1. ScV2N2Cl [P-6m2]: PET-OMat-S (machine-learned potential) (remark: without LO-TO splitting) highest Γ-point phonon frequency 495 cm-1
2. GeSi7 [P-43m]: GFN1-xTB (tight binding) (remark: without LO-TO splitting) highest Γ-point phonon frequency 437 cm-1
3. HfTa2O6 [P-3m1]: MACE-MPA-0 (machine-learned potential) (remark: doubtful: it relaxed to a cell whose proportions differ from the given one's by over 8%; without LO-TO splitting) highest Γ-point phonon frequency 522 cm-1
4. matlockite-type BaFCl: PET-OMat-S (machine-learned potential) (remark: without LO-TO splitting) highest Γ-point phonon frequency 270 cm-1
5. zirconium tantalum carbide ZrTa2C3 [P-3m1], +0.8% uniaxial strain along [0001]: r²SCAN (remark: without LO-TO splitting) highest Γ-point phonon frequency 654 cm-1
6. Si3Ge5 [Pmm2], +0.75% biaxial strain in the (100) plane: r²SCAN (remark: without LO-TO splitting) highest Γ-point phonon frequency 459 cm-1
7. TiGe3O8 [C2/m]: GGA-PBE (remark: without LO-TO splitting) highest Γ-point phonon frequency 776 cm-1
8. 2H-Ge: AM05 (remark: without LO-TO splitting) highest Γ-point phonon frequency 301 cm-1; vs experiment: highest zone-centre phonon 299 cm⁻¹ (4-layer polytype, powder, Raman)